Calculated properties

Pb3Sb2O8 (space group C2/m), -1.5% biaxial strain in the (001) plane by r2SCAN+rVV10 → harmonic mean of the directional hole effective masses 1.411 m0, E_strained − E_unstrained 1.814 meV atom⁻¹, mean biaxial stress (tension positive) -1.055 GPa
Pb3Mg2Se5 (space group R-3m, rhombohedral) by r2SCAN → heat of formation -0.9 eV/atom
LaY2Ni4Zn2 (space group C2/m, monoclinic) by MACE-MPA-0 (machine-learned potential) → modulus of rigidity (Hill average) 29.93 GPa, Hill-averaged Young's modulus 80.02 GPa, Poisson's ratio (Voigt–Reuss–Hill average) 0.337, longitudinal wave velocity of the polycrystalline aggregate 4.242 km/s, polycrystalline transverse sound velocity 2.105 km/s, ΘD (elastic) 265.3 K
AgPAsN (space group C2, monoclinic) by rMS-RPBEl → density of states within about 0.4 eV of the Fermi energy 0.059 states/eV per atom
Al2Ga2BP5 (space group R3m), R3m order with 14% unlike pairs by HSE06 → calculated density 3.204 g/cc, average nearest-neighbor distance 2.240 angstrom, unit-cell edge length a 3.736 angstrom, c lattice constant 92.37 angstrom
TaCoTe5 (space group Cmcm, orthorhombic) by rVV10 → modulus of rigidity (Hill average) 17.89 GPa, Hill-averaged Young's modulus 46.72 GPa, Poisson's ratio (Voigt–Reuss–Hill average) 0.306
Y4GeBiSe2 (space group Imma, orthorhombic), at a pressure of 1.5 GPa by r2SCAN → cell volume per atom 26 Å³/atom
Sc2TaNbO8 (space group Pnc2, orthorhombic), at a pressure of 4 GPa by MACE-MPA-0 (machine-learned potential) → cell volume per atom 12 Å³/atom
Sc2Ni8ZnAu (space group P-4m2, tetragonal) by r2SCAN → unit-cell edge length a 4.756 angstrom, c lattice constant 6.732 angstrom, calculated density 8.964 g/cc, average nearest-neighbor distance 2.492 angstrom
WMo11 (space group Immm, orthorhombic) by r2SCAN → cell volume per atom 16 Å³/atom
PdPbI6 (space group R-3m), +1.5% biaxial strain in the (0001) plane by LDA (remark: doubtful: the average over energy may be far from the value at the Fermi level itself, and can even change the other way) → density of states within about 0.2 eV of the Fermi energy 0.594 states/eV per atom
MnNi5Ga6 (space group Immm) by PBEsol (remark: not the ground state) → unit-cell edge length a 4.000 angstrom, lattice parameter b 5.934 angstrom, c lattice constant 12.11 angstrom, calculated density 8.859 g/cc, average nearest-neighbor distance 2.467 angstrom, min. Ga–1NN distance 2.455 angstrom
La2Ni4GeSb3 (space group P-4m2, tetragonal) by HSE06 → calculated bandgap energy 0.0 eV
C3H3BrN2O3 (space group P21/m), +1% biaxial strain in the (001) plane by r2SCAN+rVV10 → cell volume per atom 12 Å³/atom
MnN2O2 (space group P-3m1, trigonal) by TASK → net magnetization 0.6 μ_B/atom
PbC2O4 (space group C2/c, monoclinic), (010) in-plane biaxial strain of -0.8% by rev-vdW-DF2 → cell volume per atom 13 Å³/atom
In2Al2Ga2Te5Se (space group Cm) by HSE06+D3 → calculated bandgap energy 1.8 eV
Au5Li4 (space group I4/mmm, tetragonal) by PET-MAD-S 1.6 (machine-learned potential) → modulus of rigidity (Hill average) 16.55 GPa, Hill-averaged Young's modulus 45.79 GPa, elastic stiffness coefficient c11 93.94 GPa, elastic stiffness coefficient c12 40.30 GPa, elastic stiffness coefficient c13 55.18 GPa, elastic stiffness coefficient c33 107.0 GPa
HfZr6In (space group Cmmm, orthorhombic), P4/mmm ordering by N12 → density of states within about 0.4 eV of the Fermi energy 1.251 states/eV per atom
LaGa2 (space group P6/mmm, hexagonal) by r2SCAN → cell volume per atom 24 Å³/atom; vs observed: volume 23.71 Å³/atom (diffraction)
TaW2Ga (space group Ama2) by r2SCAN → cell volume per atom 16 Å³/atom
Hf2MoPb (space group P4/mmm, tetragonal) by LDA → calculated bandgap energy 0.0 eV
Hf3VRh4 (space group I4/mmm, tetragonal) by PET-OMat-S (machine-learned potential) → bulk modulus B 181 GPa
Ga2Si2O7 (space group C2/m, monoclinic), uniaxial strain ε = -3.6% along [001] by RS-DDH → calculated minimum direct band gap 6.736 eV
CCl4 (space group Fdd2, orthorhombic) by LDA (remark: doubtful: it includes the strain energy of another functional's geometry) → heat of formation -0.3 eV/atom
SrMgAg2In2 (space group P-3m1, trigonal) by r2SCAN → unit-cell edge length a 4.758 angstrom, c lattice constant 7.614 angstrom, calculated density 6.200 g/cc, average nearest-neighbor distance 2.936 angstrom, min. In–1NN distance 2.762 angstrom, distance from In to its farthest first-shell neighbor 3.518 angstrom
Ag2MgCl2Br2 (space group Cmmm, orthorhombic) by r2SCAN → cell volume per atom 25 Å³/atom
UPt2Sn (space group P6_3/mmc, hexagonal), (0001) in-plane biaxial strain of +1.6% by HSE06 (remark: doubtful) → E_strained − E_unstrained 4.059 meV atom⁻¹, mean biaxial stress (tension positive) 2.109 GPa
L12 AgCu3 (space group Pm-3m, cubic) by LDA → heat of formation 0.1 eV/atom
Ba2IrCuO6 (space group I4/m, tetragonal), (100) biaxial strain, ε∥ = +3%, ε⊥ = 0 by PBEsol → spin polarization near EF 46.98 %, mean biaxial stress (tension positive) 6.463 GPa
Ag2BiGaSe4 (space group P1, triclinic), Cm ordering by WC → density of states within about 0.4 eV of the Fermi energy 0.218 states/eV per atom
VGe2 (space group I4/mmm, tetragonal) by PET-OMat-S (machine-learned potential) → modulus of rigidity (Hill average) 88.87 GPa, Hill-averaged Young's modulus 217.2 GPa, elastic stiffness coefficient c11 199.8 GPa, elastic stiffness coefficient c12 125.0 GPa, elastic stiffness coefficient c13 75.56 GPa, elastic stiffness coefficient c33 222.9 GPa